Within HSE06+D3(BJ), Pb₂ZrS₅Se (P3m1) is found to have a volume of 22.9 Å³/atom.
Within optB88-vdW, NiAs-type barium oxide is found to have a volume of 20.9 Å³/atom.
ordered Sc₀.₈₇₅Ga₀.₁₂₅N (Cmmm) (on the lattice of Sc7InN8) was studied in LDA, where its calculated smallest direct gap equals 0.213 eV.
BaCaIrAgN (Imma) (-1% biaxial strain in the (001) plane) was studied in GGA-PBEsol (remark: without LO-TO splitting), where its highest zone-center phonon frequency equals 932 cm-1.
ordered CaRu₂GeAs₀.₅P₀.₅ (Amm2) was studied in LDA, where its volume equals 16.8 Å³/atom.
ordered Ge₀.₅Si₃.₅C (R3m) (at 2 GPa) was studied in GGA-PBEsol, where its lowest optical phonon at the zone centre (negative if imaginary) equals 71.85 cm⁻¹.
WTiGe₂Si₂ (C2) was studied in GGA-PBEsol, where its density of states within about 0.2 eV of the Fermi level equals 0.408 states/eV per atom, its shear modulus (Hill average) equals 108.3 GPa, its Young's modulus (Hill average) equals 267.1 GPa, its Drude plasma energy (mean over directions) equals 3.311 eV, its resistivity times mean free path, ρλ (mean over directions) equals 18.97 10⁻¹⁶ Ω m² and its Poisson's ratio (Hill average) equals 0.233.
LiAuCa (Imm2) (at 4.5 GPa) was studied in GGA-PBEsol, where its lowest optical phonon at the zone centre (negative if imaginary) equals 56.44 cm⁻¹.
Experiment gives unstrained MgTe (F-43m) a band gap of 3.67 eV (2 K). zinc blende magnesium telluride (-1.2% uniaxial strain along [110]) was studied in LDA, where its calculated band gap equals 2.37 eV.
Within GGA-PBEsol, SrSiNb2O8 (C2/m) is found to have a volume of 14.3 Å³/atom.
Sn₂CN₄ (Aea2) was studied in r²SCAN, where its static dielectric constant equals 10.4.
As measured, BaNb2O6 (P21/c) has a volume of 13.86 Å³/atom (diffraction). Within SevenNet-l3i5 (machine-learned potential), BaNb₂O₆ (barium metaniobate) (C2/m) is found to have a volume of 16.3 Å³/atom.
PbBaSe₃ (C2/m) was studied in GGA-PBEsol, where its volume equals 32.1 Å³/atom.
When Ga4PAs3 (alloy, F-43m) is measured, the band gap is 1.72 eV (film, photoluminescence). Ga4PAs3 (P-4m2) was studied in revM06, where its calculated band gap equals 3.04 eV.
ordered Cs₀.₅K₀.₅AsO₂ (C2) was studied in GGA-PBEsol (remark: doubtful), where its mean electron effective mass equals 0.95 m_e.
Within PET-OMat-S (machine-learned potential), ordered Sr₂.₅Ca₀.₅Ag₂Hg (C2/m) (remark: without LO-TO splitting) is found to have a highest zone-center phonon frequency of 139 cm-1.
ZnSr₂O₂Br₂ (C2/m) was studied in r²SCAN, where its density equals 4.669 g/cm³, its mean distance to the nearest neighbour equals 2.365 Å, its lattice constant a equals 11.49 Å, its lattice constant b equals 4.016 Å, its lattice constant c equals 7.864 Å and its β of the conventional cell equals 122.1 °.
Within HSE12, AlAuHf (P6₃/mmc) is found to have an elastic constant C33 of 183.7 GPa, an elastic constant C44 of 90.20 GPa, a Poisson's ratio (Hill average) of 0.267, a longitudinal speed of sound in a polycrystal of 4.516 km/s, a transverse speed of sound in a polycrystal of 2.546 km/s and an elastic Debye temperature of 321.7 K.
Within PBEsol+D3(BJ)-ATM+SOC, BeGaAlTe4 (I-4) (+1.6% biaxial strain in the (001) plane) (remark: without LO-TO splitting) is found to have a highest zone-center phonon frequency of 472 cm-1.
Within GW (G0W0 from r2SCAN), Zn₂MgS₃ (I4̄m2) is found to have a calculated smallest direct gap of 3.974 eV.
kesterite SnZnAg₂Te₄ (+2.25% biaxial strain in the (001) plane) was studied in SOGGA, where its lowest optical phonon at the zone centre (negative if imaginary) equals 27.37 cm⁻¹.
Within rSCAN, Al₃PAs₂ (P3m1) is found to have a mean electron effective mass of 0.32 m_e.
ordered Na₁.₅Li₀.₅SrO₂ (Cm) (-2% biaxial strain in the (100) plane) was studied in r²SCAN, where its static dielectric constant equals 10.5.
NbZrSe₄ (P2/m) was studied in vdW-DF-cx, where its lowest optical phonon at the zone centre (negative if imaginary) equals 92.51 cm⁻¹.